Calculated properties

Mo3S4Te2, freestanding sheet by WC -> theoretical smallest direct gap 1.608 eV
B2Ba2HgO6 (R-3m) by mBJ -> theoretical band gap 3.2 eV
Al2InN4Y (P-42m) by PET-OMat-S (machine-learned potential) (remark: without LO-TO splitting) -> top optical phonon 647 cm⁻¹
Sr2HfSnO6 (P4/mmm), at 6 GPa by GGA-PBEsol -> volume 13 Å³ per atom
Ba2O9SrTi3 (Amm2), biaxially strained by -2.4% in the (001) plane by GGA-PBEsol -> lattice constant a 3.841 Å, lattice constant b 5.484 Å, lattice constant c 17.15 Å, density 5.976 g/cm³, mean distance to the nearest neighbour 2.051 Å, shortest distance from Sr to its first shell of neighbours 2.663 Å
ClCu2N (C2) by LDA -> lattice constant a 4.291 Å, lattice constant b 4.291 Å, lattice constant c 5.887 Å, density 5.427 g/cm³, mean distance to the nearest neighbour 2.001 Å, β of the conventional cell 94.66 °
ScAlN2 (R-3m) by GGA-PBE -> volume 10 Å³ per atom
CNNbZr (P4/mmm), under biaxial strain of +1% in the (001) plane, other dimensions fixed by r²SCAN+rVV10 -> density of states within about 0.2 eV of the Fermi level 0.358 states/eV per atom, mean Fermi velocity 8.016 10⁵ m/s
InTe (R3m) by PBE+D3(BJ) -> theoretical smallest direct gap 0.204 eV [experiment: InTe (I4/mcm): band gap = 0.22 eV (polycrystal, optical absorption)]
AgCoSi2 (Pmn2_1), same cell size and shape as CoCuSi2 by GGA-PBE -> density of states within about 0.2 eV of the Fermi level 0.339 states/eV per atom
CaHfLa2O6 (P2_1/c), same cell size and shape as SrLa2HfO6 by GGA-PBEsol -> theoretical band gap 4.4 eV
PdSeS (P21/c), -1% uniaxial strain along [001] by rVV10 -> longest distance from S to its first shell of neighbours 2.421 Å, mean transverse strain 0.194 %
Zr2CN (Pm) by r²SCAN -> lattice constant a 5.514 Å, lattice constant b 3.246 Å, lattice constant c 11.24 Å, density 6.881 g/cm³, mean distance to the nearest neighbour 2.312 Å, β of the conventional cell 90.05 °
TaSF2 (P4/mmm), +2% biaxial strain in the (001) plane by GGA-PBEsol -> lattice constant a 4.131 Å, lattice constant c 4.655 Å, density 5.247 g/cm³, mean distance to the nearest neighbour 2.131 Å, shortest distance from S to its first shell of neighbours 2.327 Å, longest distance from S to its first shell of neighbours 2.327 Å
CoCdB2 (Amm2) by GGA-PBEsol -> energy of formation 0.3 eV per atom
wolframite-type GaO4Ta by GGA-PBEsol -> volume 11 Å³ per atom